## rhombohedral AlBN₁₀Sc₈ (space group R3̄m, no. 166)
DFT-PBE results
volume: 11 Å³/atom

## hexagonal Hf₅Sc (space group P6̄2m, no. 189), at p = 2 GPa
PET-MAD-S 1.6 (machine-learned potential) results
volume: 22 Å³/atom

## NiAs-type chromium antimonide (space group P6₃/mmc, no. 194), at p = 10 GPa
DFT-PBEsol results
volume: 18 Å³/atom
experimental value: CrSb (P63/mmc) at ambient pressure: volume = 19.88 Å³/atom (diffraction)

## orthorhombic Mo₃NbTi₂ (space group Cmmm, no. 65), under biaxial strain of -2.4% in the (001) plane
DFT-PBEsol results
volume: 15 Å³/atom

## tetragonal Al₂CoCu (space group P4/mmm, no. 123)
DFT-PBEsol results
volume: 12 Å³/atom

## tetragonal AlIr₂Ti (space group P4/mmm, no. 123)
DFT-PBE results
volume: 15 Å³/atom

## trigonal CMoNNb (space group P3m1, no. 156), under biaxial strain of +1.2% in the (0001) plane
AM05 results
volume: 11 Å³/atom

## orthorhombic ordered GaAs₀.₈Sb₀.₂ (space group Imm2, no. 44), under biaxial strain of +1% in the (010) plane
DFT-PBEsol results
volume: 24 Å³/atom

## monoclinic HfS₈Sn₂Zr (space group Pm, no. 6), under biaxial strain of -2% in the (001) plane
PET-OMAD-S+D3(BJ) (machine-learned potential) results
volume: 20 Å³/atom

## monoclinic MoNbO₈Ti₂ (space group C2/m, no. 12)
SevenNet-0 (machine-learned potential) results
volume: 12 Å³/atom

## monoclinic C₄NbTa₂Ti (space group C2/m, no. 12), uniaxially strained by -1% along [100]
DFT-PBEsol results
volume: 11 Å³/atom

## rhombohedral Fe₄Ni (space group R3̄m, no. 166), at p = 4.5 GPa
MEAM (force field) results
volume: 11 Å³/atom